MgCrN2 (space group P63/mmc) was studied in DFT-r2SCAN, where its shear modulus equals 196 GPa and its Young's modulus equals 448 GPa.

Within DFT-r2SCAN, NiPaAs (space group #187) is found to have a density of 11.21 g/cm³, an energy above competing phases of -35 meV/atom, a cohesive energy of 5.56 eV/atom and a states at Fermi level of 0.19 per eV per atom.

Within DFT-r2SCAN, Al5Ni29P5 (space group #99) (remark: the magnetic order is undecided) is found to have a largest atomic moment of 0.97 μB, a magnetisation of 0.08 T, a size of the spin polarisation at Fermi level of 51 % and a lead of parallel spins over the best other order of 0.0 meV per magnetic atom.

Within DD-r²SCANH with spin-orbit coupling, Zn2BPN4 (space group #82) is found to have an excess of the least direct gap over the band gap by DD-r2SCANH of 0.36 eV.

Within DFT-r2SCAN, Y4Gd3CaN8 (space group #139) (transition: Curie) is found to have an energy of disordered spins above the order of 33 meV per spin, a share of their size that disordered spins keep of 100 % and a change of pressure as the spins disorder of 0.2 GPa.

In11Sc3Rb12O26 (space group #146) was studied in DFT-r2SCAN, where its energy of formation equals -1.97 eV per atom.

Within an estimate of Ce³⁺'s light (r²SCAN+U ΔSCF and a learned potential's force constants, scaled to measurement), CaHfP2O8 (space group #62) is found to have an estimated energy of Ce³⁺'s 5d-4f emission of 3.50 eV.

cubic AlLaO3 was studied in DFT-HSE06, where its calculated least direct gap equals 5.03 eV. When AlLaO3 (rhombohedral perovskite, R-3c) is measured, the band gap is 5.5 eV (single crystal, 300 K, VUV optical absorption).

Within DFT-r2SCAN, the AlNaP2 (001) surface (space group #19) is found to have an ionization potential of 3.11 eV.

B5C6N5 (space group #187) was studied in r²SCAN+rVV10, where its net moment equals 0.00 μB per atom.

the Hf6ZnN3 (20-1) surface (space group #11) was studied in DFT-r2SCAN, where its work function equals 4.16 eV.

the TaSiTe (001) surface (space group #129) was studied in DFT-r2SCAN, where its work function equals 4.29 eV.